triclinic C₂H₆N₁₀O₂ [P1̄], +1% biaxial strain parallel to (001) | HSE06+D3 | unit-cell edge length a: 4.759 Å | b-axis lattice constant: 6.084 Å | lattice parameter c: 6.783 Å | mass per unit volume: 1.827 g/cm^3 | average nearest-neighbor distance: 1.208 Å | shortest O nearest-neighbour distance: 1.303 Å [experimental value: C2H6N10O2 (P-1): a = 4.75, b = 5.893, c = 6.704 Å (single crystal, 153.15 K, single-crystal X-ray diffraction, on the paper's own axes)]
tetragonal CSi₃ [P4̄m2] | r2SCAN | mass per unit volume: 2.722 g/cm^3 | average nearest-neighbor distance: 2.061 Å | unit-cell edge length a: 3.427 Å | lattice parameter c: 4.999 Å | mean bond length between the C site and its 4 nearest neighbours: 1.992 Å
trigonal HfPtS₈Sn₂ [P3m1], (0001) biaxial strain, ε∥ = +3.6%, ε⊥ = 0 | r²SCAN+rVV10 | average nearest-neighbor distance: 2.552 Å | shortest Sn nearest-neighbour distance: 2.598 Å | distance from Sn to its farthest first-shell neighbor: 2.599 Å
trigonal Ge₂LaPd₂Zr [P3̄m1] | MACE-MPA-0 (machine-learned potential) (remark: without LO-TO splitting) | highest optical phonon frequency at Γ: 200 cm⁻¹
orthorhombic Bi₂Ca₄O₂Pb [Pmm2] | r2SCAN | E_form: -1.69 eV atom⁻¹
PtTa2S2Se4 [P3m1], on the lattice of HfTa2S2Se4 | r²SCAN+D3(BJ) | electronic density of states near the Fermi level (within about 0.2 eV): 0.721 states/eV per atom
Hf4ZrSe10, sheet, +0.75% biaxial strain in its plane | LDA | conduction band minimum below the vacuum level: 5.25 eV
tetragonal AuCd₂Pd₅ [I4/mmm] | MVS | electronic density of states near the Fermi level (within about 0.2 eV): 0.565 states/eV per atom